{"formula": "rhombohedral Cs2LiLuCl6", "sg": "R-3m", "case": "-1.2% [11-20] uniaxial strain", "xc": "HSE06@PBE", "theoretical band gap [eV]": 6.8}
{"formula": "tetragonal SnZnO2", "sg": "P4mm", "case": "at a pressure of 3 GPa", "xc": "HSE06@PBE", "theoretical band gap [eV]": 1.5}
{"formula": "rhombohedral GaAlO3", "sg": "R3c", "case": "ε_biax = -1.5% in the (10-10) plane", "xc": "PBE0@PBE", "theoretical band gap [eV]": 6.6, "experiment": "GaAlO3 (alloy, R-3c): band gap = 6.45 eV (film, XPS energy-loss onset)"}
{"formula": "tetragonal Rb5PCl2", "sg": "P4/mmm", "xc": "PBE+D3", "theoretical band gap [eV]": 0.4}
{"formula": "orthorhombic ordered Ge0.5Si0.5O2", "sg": "Cmmm", "case": "ε_biax = +1.6% in the (001) plane", "xc": "HSE06@PBE", "theoretical band gap [eV]": 4.4}
{"formula": "tetragonal HfZrTiN3", "sg": "I4mm", "xc": "DFT-PBE", "theoretical band gap [eV]": 0.0}
{"formula": "trigonal Ti4In2CO", "sg": "P-3m1", "case": "-1.5% (0001) biaxial strain, out-of-plane dimension fixed", "xc": "DFT-PBEsol", "theoretical band gap [eV]": 0.0}
{"formula": "chalcopyrite MgSiN2", "case": "under uniaxial strain of +1% in the [001] direction, other dimensions fixed", "xc": "DFT-PBE", "theoretical band gap [eV]": 3.5, "experiment": "unstrained MgSiN2 (Pna21): band gap = 5.6 eV (X-ray emission and absorption)"}
{"formula": "trigonal Mg4As2O9", "sg": "P-3c1", "case": "-3.6% (0001) biaxial strain, out-of-plane dimension fixed", "xc": "HSE06+D3(BJ)", "theoretical band gap [eV]": 5.5}
{"formula": "trigonal Ga3P2As", "sg": "P3m1", "xc": "DFT-r2SCAN", "theoretical band gap [eV]": 1.5}
{"formula": "orthorhombic MgZnSeTe", "sg": "Pmm2", "xc": "GW (G0W0@PBE)", "theoretical band gap [eV]": 2.3}
{"formula": "tetragonal ordered HgSe0.5Te0.5", "sg": "P-4m2", "xc": "revTPSS", "theoretical band gap [eV]": 0.0}
{"formula": "orthorhombic ordered Sn0.5Ge0.5O2", "sg": "Immm", "xc": "DFT-PBE", "theoretical band gap [eV]": 0.7}
{"formula": "monoclinic ordered CdS0.625Se0.375", "sg": "Pm", "case": "-0.5% [001] uniaxial strain", "xc": "HSE06@PBE", "theoretical band gap [eV]": 1.8}
{"formula": "hexagonal CsW3O9", "sg": "P6/mmm", "case": "-0.5% [0001] uniaxial strain", "xc": "DFT-PBE", "theoretical band gap [eV]": 0.0}
{"formula": "orthorhombic AlB3N3As", "sg": "Pmm2", "xc": "MS2", "theoretical band gap [eV]": 1.3}